Calculated properties

| crystal | space group | case | functional | remark | E_form [eV/atom] | experimental value |
|---|---|---|---|---|---|---|
| triclinic In2Ga3AsN4 | P1 | - | PBEsol | - | -0.19 | - |
| orthorhombic Tl2Ga2Te3Se | Fmm2 | - | PW91 | doubtful: it includes the strain energy of another functional's geometry | -0.40 | - |
| fluorite-type Al2Cu | - | - | rev-vdW-DF2 | doubtful: it includes the strain energy of another functional's geometry | -0.20 | Al2Cu (θ, I4/mcm): formation enthalpy = -40.2 kJ/mol |
| monoclinic WMoSe4 | Pm | ultrathin sheet, thickness 1 layer | PBE+D3(BJ) | - | -0.51 | - |
| In2TeSe | R3m | sheet, 1 layer | PBE+D3(BJ) | - | -0.28 | - |
| tetragonal HfTiRuCu | P4mm | - | PBE | doubtful: it includes the strain energy of another functional's geometry | -0.39 | - |
| cubic Ti4Fe8SnC3 | Pm-3m | - | r²SCAN | - | 0.63 | - |
| monoclinic MgCd5O6 | C2 | - | SevenNet-0+D3(BJ) (machine-learned potential) | - | -1.31 | - |
| trigonal In3Al3Sb2PAs3 | P31m | - | PBEsol | - | -0.23 | - |
| Ga5AlP5N | Cm | - | PBEsol+D3 | doubtful: it includes the strain energy of another functional's geometry | -0.39 | - |
| orthorhombic LaY2NbO7 | Cmcm | - | PBEsol | doubtful: it includes the strain energy of another functional's geometry | -3.44 | - |
| orthorhombic AlInGaPSb2 | C2221 | - | LDA | doubtful: it includes the strain energy of another functional's geometry | -0.20 | - |
| Ti4NbN5 | Immm | - | PBE | - | -1.59 | - |
| LiAuI4 | P21/c | sheet, 1 layer | r2SCAN+D3(BJ) | doubtful: it includes the strain energy of another functional's geometry | -0.68 | - |
| InS | I4/mcm | - | r²SCAN | - | -0.59 | InS (Pnnm): formation enthalpy = -33.6 kcal/mol, or -0.729 eV/atom (298 K, combustion calorimetry) |
| orthorhombic TiGe2O6 | C222 | - | PBEsol | - | -2.12 | - |
| cubic Li3In | Fm-3m | - | SevenNet-l3i5 (machine-learned potential) | - | -0.26 | - |
| rammelsbergite (NiAs2) | Pnnm | - | PBEsol | doubtful: it includes the strain energy of another functional's geometry | -0.29 | - |
| rutile GeO2 | - | - | LAK | doubtful: it includes the strain energy of another functional's geometry | -1.87 | formation enthalpy = -580.1 kJ/mol (298.15 K) |
| monoclinic SnSiSe4 | P21/c | - | MACE-MPA-0 (machine-learned potential) | - | -0.13 | - |
| Ba2SrCl6 | P-62m | - | PBEsol | - | -2.62 | - |
| trigonal PdPtSbSn | P3m1 | - | PBEsol | - | -0.53 | - |
| Mn4Pt5Ni7 | Cmm2 | - | PBE | doubtful: it includes the strain energy of another functional's geometry | -0.23 | - |
| cubic Ir4AlGa3 | Im-3m | - | PET-OMAD-S (machine-learned potential) | - | -0.53 | - |
| trigonal Na2BaMgPNO8 | P3 | - | PBE | - | -1.91 | - |
| monoclinic Sn2Pb6Se5S3 | Pm | - | PET-OMat-S (machine-learned potential) | - | -0.52 | - |
| orthorhombic PdNiGe2 | Pmn21 | - | r²SCAN | doubtful: it includes the strain energy of another functional's geometry | -0.30 | - |
| trigonal Sc2Ge2S5 | P-3m1 | - | LDA | - | -1.27 | - |
| monoclinic ZrTiO4 | C2/m | - | MACE-MPA-0+D3(BJ) (machine-learned potential) | - | -3.34 | ZrTiO4 (Pbcn): formation enthalpy = -2024.1 kJ/mol (298 K) |
| Cd12Se9Te2S | Cm | - | PET-OMat-S (machine-learned potential) | - | -0.59 | - |
| rhombohedral Cd2HfZrO6 | R3 | - | MACE-MPA-0 (machine-learned potential) | - | -2.59 | - |
| monoclinic Si4GeCSn2 | Cm | - | MS2 | doubtful: it includes the strain energy of another functional's geometry | 0.32 | - |